Simulation summary

According to PBE, GaAl2N3 (gallium aluminum nitride) [P3m1] (+1% biaxial strain in the (0001) plane, other dimensions held) has a computed smallest direct gap of 2.688 eV. Experimentally, GaAl2N3 (alloy, P63mc) has a band gap of 4.87 eV (film, optical transmittance and reflectance).